{"formula": "CdCu3O4", "sg": "Pm-3n, cubic", "xc": "r²SCAN+U", "max. atomic moment [Bohr magnetons]": 0.60, "μ0M [T]": 0.00, "energy of the lowest non-ferromagnetic order relative to the ferromagnetic state [meV per magnetic atom]": -70}
{"formula": "BNa2Pd6", "sg": "Fm-3m, cubic", "xc": "Meep, on r²SCAN", "WGP extinction ratio at 365 nm [dB]": 18.8, "wire-grid polarizer transmittance at 365 nm [%]": 63}
{"formula": "ZnCl2 (zinc(II) chloride)", "sg": "I-42d, tetragonal", "case": "gap: G0W0, wavelength: 1310, height: 262", "xc": "MPB, on r²SCAN with the gap of G0W0 from r²SCAN", "min. pitch of two adjacent waveguides operating at 1310 nm [nm]": 3666}
{"formula": "K2WO4 (potassium orthotungstate)", "sg": "C2/m, monoclinic", "case": "(100) surface plane", "xc": "r²SCAN", "surface formation energy [J/m²]": 0.28}
{"formula": "As2K2Pt(010) slab", "sg": "Cmcm, orthorhombic", "xc": "r²SCAN", "surface formation energy [J/m²]": 0.26}
{"formula": "V3Rh5", "sg": "Amm2", "xc": "r²SCAN", "atomic volume [Å³ per atom]": 13.5}
{"formula": "Pd5SbSc", "sg": "P4/mmm, tetragonal", "xc": "the Boltzmann equation for a metal (r²SCAN, scaled by Ziman's formula, with PBEsol's spin-orbit correction)", "phonon-limited resistivity at 77 K from the Ziman formula (r2SCAN, including any spin-orbit correction) [micro-ohm cm]": 3.02}
{"formula": "Ce3O6V", "sg": "R-3, rhombohedral", "xc": "Boltzmann equation in r²SCAN", "Wigner coherence term as a fraction of the total lattice thermal conductivity at 300 K (r2SCAN, Boltzmann transport) [%]": 5.67, "mean phonon Γ/ω (r2SCAN, 300 K) [%]": 1.7}
{"formula": "Cr2GeO8Te", "sg": "Cmmm, orthorhombic", "xc": "Boltzmann equation in r²SCAN+U", "remark": "without scattering by spins", "r2SCAN+U Boltzmann-transport phonon thermal conductivity anisotropy factor (highest/lowest direction) at T = 300 K": 1.79, "minimum over directions of the lattice thermal conductivity κl at 300 K from Boltzmann transport using r2SCAN with a Hubbard U correction [W m⁻¹ K⁻¹]": 27.90, "isotropically averaged lattice contribution to the thermal conductivity at 300 K (DFT+U, r2SCAN functional) [W m⁻¹ K⁻¹]": 38.9}
{"formula": "Mg2O4V", "sg": "I4_1/amd, tetragonal", "xc": "HSE", "atomic volume [Å³ per atom]": 10.3}
{"formula": "SrIr2Sn2", "sg": "P4/nmm", "xc": "DFT-LDA", "atomic volume [Å³ per atom]": 21.3}
{"formula": "Cd6FeO8", "sg": "I4/mmm", "xc": "HSE", "highest Γ-point phonon frequency without LO–TO splitting (HSE06) [1/cm]": 551, "IR intensity of the strongest mode (HSE06) [km/mol per formula unit]": 2713, "volume-normalised total infrared band strength at the HSE06 level [km/mol per Å³]": 47.37, "strongest IR line intensity normalized to the sum of all IR intensities, calculated with HSE06 [%]": 29, "strongest IR-active phonon frequency from the HSE06 hybrid functional [1/cm]": 353}
{"formula": "Nb3SiC", "sg": "Cmcm", "xc": "r²SCAN+rVV10", "shear modulus μ [GPa]": 127, "Young modulus [GPa]": 322}
{"formula": "Li4Ni3O16Ti5", "sg": "P2/m, monoclinic", "xc": "r²SCAN+U", "max. atomic moment [Bohr magnetons]": 1.65, "μ0M [T]": 0.16, "energy of the lowest non-ferromagnetic order relative to the ferromagnetic state [meV per magnetic atom]": 1}
{"formula": "pyrochlore Mn2O7Y2", "xc": "r²SCAN", "B0 [GPa]": 211}
{"formula": "Zn2Si2AsP3", "sg": "C2", "xc": "r²SCAN+rVV10", "magnetic moment per atom [μ_B/atom]": 0.00}
{"formula": "In2Sr3", "sg": "I4/mmm, tetragonal", "xc": "r²SCAN+rVV10", "average interband ε2 from 800 to 2500 nm": 25.7, "mean absorption cross section per unit volume of a small sphere in water at wavelengths from 700 to 1350 nm [μm² per μm³]": 6.8, "mean absorption cross section per unit volume of a small sphere in water at wavelengths from 400 to 700 nm [μm² per μm³]": 38.5}
{"formula": "BiScO3 (bismuth scandium oxide)", "sg": "C2/c, monoclinic", "experiment": "BiScO3 (C2): volume 13.73 Å³/atom (diffraction)", "xc": "r²SCANh", "atomic volume [Å³ per atom]": 13.7}
{"formula": "Li2SiSrTe4", "sg": "I-42m, tetragonal", "xc": "perturbation theory (r²SCAN)", "high-frequency dielectric constant used as input to AMSET": 6.3}
{"formula": "As3Be3Sc", "sg": "R-3, rhombohedral", "xc": "r²SCAN+rVV10", "atomic volume [Å³ per atom]": 16.4}
{"formula": "L10 GaMn(201) slab", "sg": "P4/mmm, tetragonal", "xc": "r²SCAN", "surface formation energy [J/m²]": 1.39}
{"formula": "Pb2TeS", "sg": "R-3m", "case": "temperature: 600, bands: hse06, doping: 20", "xc": "r²SCAN's bands fitted to HSE06's (with spin-orbit coupling)", "HSE06+SOC band gap of the bands used (negative for band overlap) [eV]": 0.32}
{"formula": "Bi2NiO6", "sg": "P4_2/mnm, tetragonal", "xc": "Boltzmann equation in r²SCAN", "Wigner coherence term as a fraction of the total lattice thermal conductivity at 300 K (r2SCAN, Boltzmann transport) [%]": 2.59, "mean relative phonon linewidth at 300 K (BTE, r2SCAN) [%]": 1.58}
{"formula": "H4Ni3O5", "sg": "Pnma, orthorhombic", "xc": "r²SCANh", "ΔHf [eV atom⁻¹]": -1.24}